According to SevenNet-l3i5+D3(BJ) (machine-learned potential), SbNO2Cl6 [Cmmm] has a volume of 24.1 Å³ per atom. At the HSE06 level, Ba3BiO [Pm-3m] ((111) plane strained biaxially by -1%) shows a density of states within about 0.2 eV of the Fermi level of 0.479 states/eV per atom. According to HSE06, Sc2VPO8 [I-4m2] has a theoretical band gap of 4.53 eV. As measured, ScV0.5P0.5O4 (alloy, I41/amd) has a band gap of 3.46 eV (295 K, diffuse reflectance). According to PET-OMat-S (machine-learned potential), CsMnBr3 [P6_3/mmc] ((0001) plane strained biaxially by +1%) (remark: not the ground state) has a volume of 35.7 Å³ per atom. As measured, unstrained CsMnBr3 (P63/mmc) has a volume of 32.76 Å³/atom (diffraction). According to HSE06+D3(BJ), C7H3IN4 [P21] (at 4.5 GPa) has a theoretical band gap of 2.97 eV. According to AM05+U, CaEuFe4Si4 [Cmmm] has a net magnetic moment of 0.88 μB per atom. At the r2SCAN level, V2Cr2C3 [C2/m] ((001) plane strained biaxially by +1.5%) shows a theoretical band gap of 0.00 eV. At the vdW-DF-cx level, ZnPd2In [Fm-3m] shows a density of states within about 0.2 eV of the Fermi level of 0.361 states/eV per atom, a mean Fermi velocity of 9.921 10⁵ m/s, a shear modulus (Hill average) of 21.86 GPa, a Young's modulus (Hill average) of 62.40 GPa, an elastic constant C11 of 146.7 GPa and an elastic constant C12 of 140.4 GPa. At the TASK level, NpCo2Ge2 [I4/mmm] shows a net magnetic moment of 0.94 μB per atom. According to PBEsol, MgSc2TiO [P4/mmm] (keeping the MgSc2ZrO lattice) has a density of states within about 0.2 eV of the Fermi level of 0.745 states/eV per atom. At the r2SCAN level, B5PAs3Sb [R3m] ((10-10) plane strained biaxially by +2%) shows an energy relative to the unstrained cell of 11.73 meV/atom and a mean in-plane stress, positive in tension of 6.468 GPa. At the PET-MAD-S 1.6 (machine-learned potential) level, Zn2SnGeN4 [Pmn21] shows a shear modulus (Hill average) of 84.24 GPa, a Young's modulus (Hill average) of 215.6 GPa, a Poisson's ratio (Hill average) of 0.280, a longitudinal speed of sound in a polycrystal of 6.582 km/s, a transverse speed of sound in a polycrystal of 3.639 km/s and an elastic Debye temperature of 522.4 K. According to r2SCAN, NaAu3ZrTe4 [P-42m] ((100) plane strained biaxially by -1.2%) has a mean electron effective mass of 0.50 electron masses. At the PBEsol level, Y4SnGeSe2 [P2/m] (remark: doubtful: two programs disagree under PBEsol) shows an extinction coefficient at 589 nm of 2.199. At the HSE06 level, ZnWO4 [P2/c] (at 5 GPa) shows a theoretical band gap of 4.46 eV. According to evGW0@PBEsol, Cd5OTe4 [I-4m2] (uniaxial ε_[001] = -3.6%, ε⊥ = 0) has a theoretical smallest direct gap of 1.203 eV. At the PET-OMat-S (machine-learned potential) level, Fe7Ir3PdNi3 [P4mm] shows a lowest optical phonon at the zone centre (negative if imaginary) of 38.81 cm⁻¹. At the MGGAC level, Cs2RbCuF6 [Fm-3m] shows a largest spin moment on one atom of 1.216 μB. According to HSE06, NiZnAs [F-43m] (remark: doubtful: it includes the strain energy of another functional's geometry) has a formation energy of -0.30 eV per atom. According to LDA, TiRhCoCu [F-43m] has a net magnetic moment of 0.05 μB per atom. At the r2SCAN level, SrMg4Ge3 [P4/mmm] shows a formation energy of -0.46 eV per atom. According to MACE-MPA-0+D3(BJ) (machine-learned potential), In6TeSe2S3 [P3m1] has an elastic constant C44 of 7.43 GPa and a Poisson's ratio (Hill average) of 0.277. At the PBEsol level, Cu2HgSnSe4 [I-4] shows a reflectance at 589 nm of 34.71 %, a refractive index at 589 nm of 3.036, an extinction coefficient at 589 nm of 1.520, a refractive index at 193 nm of 1.855 and an extinction coefficient at 193 nm of 2.097. According to r2SCAN+SOC, Nb2Pd4InGa [Pmmm] (+6.75% [001]/[100] shear strain) has a density of states within about 0.2 eV of the Fermi level of 0.614 states/eV per atom.